First-principles data

barium scandium niobium oxide (Ba4ScNb3O12) (Im-3m, No. 229), neutral niobium-site vacancy, 40-atom simulation cell by rMS-RPBEl → density of states within about 0.4 eV of the Fermi energy 0.164 states/eV per atom
zirconium lead selenide (Zr5Pb3Se) (P63/mcm, No. 193), neutral zirconium-on-lead antisite defect, 36-atom simulation cell by GGA-PBEsol → density of states within about 0.4 eV of the Fermi energy 0.593 states/eV per atom
Nb6MoSn intermetallic (Pm-3, No. 200), lead incorporated on the tin sublattice, substitution level 1/4 by r²SCAN → density of states within about 0.4 eV of the Fermi energy 0.694 states/eV per atom
SnGe11 (C222) by LDA → density of states within about 0.4 eV of the Fermi energy 0.041 states/eV per atom
TiMoCu (P4/nmm), neutral Mo-on-Cu antisite, 24-atom cell by r²SCAN → density of states within about 0.4 eV of the Fermi energy 0.603 states/eV per atom
neptunium monosulfide (NpS) (Fm-3m, No. 225) by PBEsol+D3(BJ)-ATM → density of states within about 0.4 eV of the Fermi energy 2.820 states/eV per atom, spin polarization near EF 78.53 %, highest spin magnetic moment among all atomic sites 3.255 μ_B; vs lab value: ordered moment 0.7 μB (for Np)
scandium zirconium tin carbide (ScZrSnC) (P-3m1, No. 164), lutetium incorporated on the scandium sublattice, substitution level 1/8 by GGA-PBEsol → density of states within about 0.4 eV of the Fermi energy 0.385 states/eV per atom
MgSc4RuGa2 intermetallic (R-3m, No. 166), neutral scandium-site vacancy (14-fold site), 32-atom simulation cell by HISS → density of states within about 0.4 eV of the Fermi energy 0.363 states/eV per atom
ScTiCu4GaAl (P4/mmm), Sn substituting for Al, 1 in 4 by GAM → density of states within about 0.4 eV of the Fermi energy 0.344 states/eV per atom
Ti2CrCN2 (Immm, No. 71) by HSE → density of states within about 0.4 eV of the Fermi energy 0.166 states/eV per atom, spin polarization near EF -38.55 %, highest spin magnetic moment among all atomic sites 2.457 μ_B
barium gold germanide (BaAu3Ge) (C2/m, No. 12) by WC → density of states within about 0.4 eV of the Fermi energy 0.375 states/eV per atom
Mg6GaSn intermetallic (P4/mmm, No. 123) by SCAN+rVV10 → density of states within about 0.4 eV of the Fermi energy 0.371 states/eV per atom
Pt24HfIn15 intermetallic (P-6m2, No. 187) by HSE → density of states within about 0.4 eV of the Fermi energy 0.188 states/eV per atom
LaPd3In2 intermetallic (P63/mmc, No. 194), neutral indium-site vacancy, 36-atom simulation cell by GGA-PBEsol → density of states within about 0.4 eV of the Fermi energy 0.553 states/eV per atom
Heusler Co2MnGa (Fm-3m, No. 225), tin incorporated on the manganese sublattice, substitution level 1/8 by r2SCAN+rVV10 → density of states within about 0.4 eV of the Fermi energy 0.727 states/eV per atom, spin polarization near EF 7.19 %, cell spin magnetic moment 33 μ_B, highest spin magnetic moment among all atomic sites 3.123 μ_B
Cu3SbTe2Se2 (C2, No. 5) by GGA-PBEsol → density of states within about 0.4 eV of the Fermi energy 0.401 states/eV per atom, mixing enthalpy with respect to I-42m Cu3SbSe4 and I-42m Cu3SbTe4 6.024 meV/atom